{"compound": "Mg4RhAu2Ag", "space_group": "R-3m", "method": "PET-MAD-S 1.6 (machine-learned potential)", "volume [Å³ per atom]": 16.6}
{"compound": "BaPt2Zn4", "space_group": "P4_2/mnm", "method": "PBEsol", "volume [Å³ per atom]": 18.0}
{"compound": "Ba2ZnIn", "space_group": "Fm-3m", "method": "r2SCAN", "volume [Å³ per atom]": 36.7}
{"compound": "Mo", "method": "AM05", "volume [Å³ per atom]": 15.2, "measured": "volume = 15.59 Å³/atom (diffraction)"}
{"compound": "NbV2B6", "space_group": "R-3m", "method": "r2SCAN", "volume [Å³ per atom]": 8.3}
{"compound": "YCu2O4", "space_group": "I4_1/a", "method": "SevenNet-l3i5 (machine-learned potential)", "volume [Å³ per atom]": 11.2}
{"compound": "Zr2SSe3", "space_group": "P-1", "method": "rev-vdW-DF2", "volume [Å³ per atom]": 25.4}
{"compound": "Cu2Al", "space_group": "P-3m1", "method": "r²SCAN+D3(BJ)-ATM", "volume [Å³ per atom]": 12.2}
{"compound": "In2BiS", "space_group": "Fddd", "method": "HISS", "volume [Å³ per atom]": 26.2}
{"compound": "Ta2WMo2", "space_group": "Fmm2", "method": "PET-MAD-S 1.6 (machine-learned potential)", "volume [Å³ per atom]": 16.6}
{"compound": "Zn2Ga2N2SO", "space_group": "Pm", "method": "SevenNet-l3i5 (machine-learned potential)", "volume [Å³ per atom]": 13.8}
{"compound": "Pt2Ag", "space_group": "I41/amd", "method": "EAM (force field)", "volume [Å³ per atom]": 15.9}